Computed values

CeB6 in Pm-3m by r2SCAN => atomic volume 9.9 A^3/atom [lab value: volume 10.11 Å³/atom (100 K, diffraction)]
As2SiO5 in Cmc21 by PBEsol (remark: doubtful: it includes the strain energy of another functional's geometry) => ΔHf -1.74 eV per atom
Tl2SnCl6 in Fm-3m, (001)-plane biaxial strain: -2.4% by MACE-MPA-0 (machine-learned potential) => total energy per atom referenced to zero strain 1.825 meV atom⁻¹, avg. in-plane stress (+ = tension) -0.456 GPa
NaZnAs in P4/nmm by r2SCAN => calculated energy band gap 0.91 eV
OsSbSe in P21/c, biaxially strained by +2.4% in the (001) plane, cell otherwise fixed by CHGNet 0.3.0 (machine-learned potential) => total energy per atom referenced to zero strain 16.74 meV atom⁻¹, avg. in-plane stress (+ = tension) 5.214 GPa
ordered Hf0.25Zr0.5Ti0.25Si2 in Amm2 by PET-OMAD-S (machine-learned potential) (remark: without LO-TO splitting) => maximum zone-center phonon frequency (no LO-TO splitting) 453 cm-1
Ga5AlP6 in P3m1 by PBEsol => ΔHf -0.43 eV per atom
Pb2MgMoO6 in I4/m, (001)-plane biaxial strain: -1% by HSE06@PBE => calculated energy band gap 2.93 eV
ordered Na0.25Li0.75H in Pmmm by PBEsol => minimum optical phonon frequency ω_min at the Γ point (imaginary modes negative) 179.1 cm-1
Ba2LaVO6 in C2/m by SevenNet-0 (machine-learned potential) => Hill-averaged shear modulus GH 26.01 GPa, Hill Young's modulus EH 72.79 GPa, ν_VRH 0.399, polycrystalline longitudinal sound velocity 5.097 km s⁻¹, polycrystalline transverse sound velocity 2.089 km s⁻¹, elastic-constant Debye temperature TD 281.7 K
TaWO4 in P-421m, -3% uniaxial strain along [100] by r2SCAN => DOS within ~0.4 eV of EF 0.335 states/eV per atom, total energy per atom referenced to zero strain 5.466 meV atom⁻¹, uniaxial stress (+ tensile, − compressive) -4.694 GPa
BAs in P63mc, using the BP cell parameters by PBE0@PBE => calculated energy band gap 1.78 eV [lab value: unstrained BAs (cubic, F-43m): band gap 1.81 eV]
B1 LiCl, (001)-plane biaxial strain: +2% by r2SCAN => total energy per atom referenced to zero strain 2.136 meV atom⁻¹, avg. in-plane stress (+ = tension) 1.279 GPa
gamma-InSe by PBE+D3(BJ) => Hill-averaged shear modulus GH 14.88 GPa, Hill Young's modulus EH 37.72 GPa, elastic constant C11 63.83 GPa, elastic constant C12 20.43 GPa, elastic constant C13 13.53 GPa
WMo2CrN4 in P3m1, biaxially strained by -1.5% in the (0001) plane, cell otherwise fixed by PBE (remark: doubtful) => nearest-neighbor distance averaged over all atoms 2.106 Å, shortest Mo–neighbor distance in the first coordination shell 2.131 Å, largest Mo–ligand distance in the first coordination shell 2.220 Å
delta-WC, biaxially strained by -4.5% in the (0001) plane, cell otherwise fixed by PBEsol => minimum optical phonon frequency ω_min at the Γ point (imaginary modes negative) 675.7 cm-1
YVTe4 in P-6m2, at 1.5 GPa by PBE => crystal density 6.230 g/cm^3, nearest-neighbor distance averaged over all atoms 2.896 Å, mean V-site bond distance (CN = 6) 2.745 Å
wurtzite AlSb in P63mc by PBEsol => crystal density 4.235 g/cm^3, nearest-neighbor distance averaged over all atoms 2.663 Å, unit cell dimension a 4.341 Å, cell parameter along the c axis 7.147 Å, mean Sb-site bond distance (CN = 4) 2.666 Å [lab value: AlSb (F-43m): density 4.26 g/cm³ (300 K)]
AuInSTe in R3m by PET-MAD-S 1.6 (machine-learned potential) => atomic volume 28.1 A^3/atom
zinc-blende AlAs in F-43m, uniaxial strain ε = +3% along [001] by HSE06@PBE => calculated energy band gap 2.03 eV [lab value: unstrained AlAs (zincblende, F-43m): band gap 2.15 eV (300 K, indirect)]
TiSnS4 in I-4, +3% axial strain along [001] at fixed cross-section by GW (G₀W₀@PBE) => calculated direct band gap 2.346 eV
AgCu11Al4 in P-4m2, +1% biaxial strain in the (001) plane by PBE => DOS within ~0.4 eV of EF 0.311 states/eV per atom, avg. in-plane stress (+ = tension) 0.989 GPa
RuNbO4 in Cmmm, strained +2.25% in shear between [001] and [010] by SevenNet-l3i5 (machine-learned potential) => total energy per atom referenced to zero strain 0.928 meV atom⁻¹, shear stress τ 1.152 GPa
Zn3S2Se in P3m1, (0001)-plane biaxial strain: +3% by r2SCAN => perpendicular strain ε⊥ along the (0001) normal -1.728 %